Simulation summary

Formula, Symmetry, Case, Functional, Result, measured
Sr2B2O5, Immm, -, LDA, theoretical smallest direct gap 3.098 eV, -
ZrS2, P63mc, -, HSE06, theoretical smallest direct gap 2.429 eV; hole mass (harmonic mean over directions) 0.810 m_e, -
scheelite-type BaWO4, I41/a, +2% biaxial strain in the (100) plane, M05, theoretical smallest direct gap 7.585 eV, -
trigonal CsTlMg2Sb2, P-3m1, -, HSE06, theoretical smallest direct gap 0.889 eV, -
orthorhombic B3P2As, Pmm2, -, SCAN0, theoretical smallest direct gap 2.817 eV, -
monoclinic BaBiO3, C2/m, -, HISS, theoretical smallest direct gap 2.658 eV, -
trigonal SrGeV2O8, P-3, -, r²SCAN, theoretical smallest direct gap 3.647 eV, -
tetragonal Na4UO5, I4/m, -, GGA-PBEsol, theoretical smallest direct gap 2.243 eV, -
rhombohedral PbSnO3, R-3, -, TM, theoretical smallest direct gap 3.254 eV, "PbSnO3 (Fd-3m): band gap 2.8 eV (powder, UV-vis diffuse reflectance)"
LiIO3, P63, -, HSE06@PBE, theoretical smallest direct gap 4.912 eV, -
rock-salt YN, Fm-3m, +1.5% uniaxial strain along [001], HSE06, "theoretical smallest direct gap 1.532 eV; energy relative to the unstrained cell 2.848 meV/atom; uniaxial stress, positive in tension 4.071 GPa", "unstrained YN (Fm-3m): smallest direct gap 1.45 eV (powder, optical absorption edge)"
rhombohedral InGaSSe, R3m, "under biaxial strain of +1.6% in the (0001) plane, other dimensions fixed", r2SCAN0, theoretical smallest direct gap 2.166 eV, -